Benchmark for hexagonal CrH (P63/mmc)

Bulk modulus. Calculations give 271 GPa with GGA-PBEsol, 249 GPa with GGA-PBE, 99.5 GPa with HSEsol, 287 GPa with LDA, 267 GPa with PBE+D3, 258 GPa with vdW-DF3-opt2, 96.3 GPa with HSE, 245 GPa with rVV10, 95.4 GPa with r²SCAN+D3, 244 GPa with BEEF-vdW, 96.3 GPa with SCAN, 83.4 GPa with r²SCAN, 274 GPa with revPBE+D3 and 95.7 GPa with PBE0. Experiment gives 248 GPa (298 K, DAC XRD compression).

Formation energy. Calculations give -0.191 eV/atom with LDA, 0.027 eV/atom with rVV10, -0.118 eV/atom with GGA-PBEsol, 0.061 eV/atom with revTPSS, -0.015 eV/atom with GGA-PBE, 0.012 eV/atom with PBE0, -0.016 eV/atom with HSE06+D3, -0.036 eV/atom with vdW-DF-cx, 0.107 eV/atom with B3LYP, -0.01 eV/atom with rev-vdW-DF2, 0.005 eV/atom with HSE, 0.04 eV/atom with r²SCAN, 0.005 eV/atom with OFR2 and -0.086 eV/atom with AM05. Experiment gives -6 kJ/mol, or -0.031 eV/atom (formation enthalpy, 298 to 423 K).

Lattice constant a. Calculations give 2.802 Å with r²SCAN+D4, 2.79 Å with SCAN, 2.95 Å with B3LYP, 2.814 Å with r²SCAN, 3.013 Å with PBE+U, 2.653 Å with revTPSS, 2.906 Å with r²SCANh, 2.923 Å with PBE0, 2.895 Å with LAK, 2.674 Å with GGA-PBE, 2.924 Å with HSE, 2.645 Å with GGA-PBEsol, 2.624 Å with LDA and 2.63 Å with revPBE+D3. Measurements give 2.719 Å (powder, 8 K, neutron diffraction).